Simulation summary

crystal, symmetry, case, experiment, theory, result
rhombohedral S, "R3̄, No. 148", +1.5% (0001) biaxial strain, -, HSE06+D3, calculated min. direct gap 3.479 eV; strain energy per atom 0.411 meV atom⁻¹; direction-averaged in-plane stress σip (positive for tension) 0.220 GPa
MgCdZn₂S₄ (magnesium cadmium zinc sulfide), "I4̄2m, No. 121", +0.75% (001) biaxial strain, -, r2SCANh, calculated min. direct gap 3.177 eV
Mg2 S4 Se1 Zn3, "I4̄m2, No. 119", -, -, AM05, calculated min. direct gap 2.462 eV
PbMgS₂ (lead magnesium sulfide), "R3̄m, No. 166", at 1.5 GPa, -, PBEsol+D3(BJ), calculated min. direct gap 1.333 eV
Al4SiC4, P63mc, at 4.5 GPa, "Al4SiC4 (hexagonal wurtzite-type Al4SiC4, P63mc) at ambient pressure: smallest direct gap = 3.2 eV (phase modulated spectroscopic ellipsometry)", DFT-HSE06, calculated min. direct gap 2.714 eV; hole conductivity effective mass (directional harmonic mean) 1.040 m_0
Hg1 Se2 Te2 Zn3, "Amm2, No. 38", -, -, DFT-HSE06, calculated min. direct gap 1.250 eV; median optical transition energy 5.489 eV
C₁₂H₁₀I₂ZnN₂O₄, "P1̄, No. 2", -, -, evGW0@r2SCAN, calculated min. direct gap 4.430 eV
Ba1 Cl1 F1, "P4/nmm, No. 129", -, -, PBE0, calculated min. direct gap 7.551 eV